Within HSE06, tetragonal ZrCo2P2 (I4/mmm) is found to have an enthalpy of formation of -0.91 eV atom⁻¹.

Within r2SCAN, rhombohedral MgHg3S2Te2 (R3m) (biaxially strained by -1% in the (0001) plane) is found to have an out-of-plane strain normal to (0001) of 0.869 %.

monoclinic MoSSe (P21/m) was studied in rVV10 (remark: without LO-TO splitting), where its highest optical phonon frequency at Γ equals 425 cm-1. Measurements on MoSSe (Janus 2H-type monolayer, P3m1) find a highest zone-centre phonon of 441 cm⁻¹ (monolayer, 298 K, Raman).

tetragonal CaRhAl4Si2 (P4/mmm) (fixed SrRhAl4Si2 cell) was studied in r2SCAN, where its electron-phonon resistivity at 300 K equals 29.1 μΩ·cm.

tetragonal CdZr2Al (P4/mmm) was studied in LDA, where its B0 equals 112 GPa.

Within LDA, trigonal Mg4CdZnO6 (P-3m1) (-0.8% [0001] uniaxial strain) is found to have a calculated band gap of 2.29 eV.

Within r2SCAN, RbMgCsF4 (I4mm) is found to have a ρ_calc of 4.335 g/cm^3, an average nearest-neighbor distance of 2.264 Å, a cell parameter a of 4.117 Å, a lattice constant c of 14.40 Å and a mean distance between the cesium site and the 9 closest atoms of 2.992 Å.

monoclinic CaGe3S4 (Pm) (+2.4% (010) biaxial strain, out-of-plane dimension fixed) was studied in evGW0@r²SCAN, where its calculated band gap equals 1.23 eV.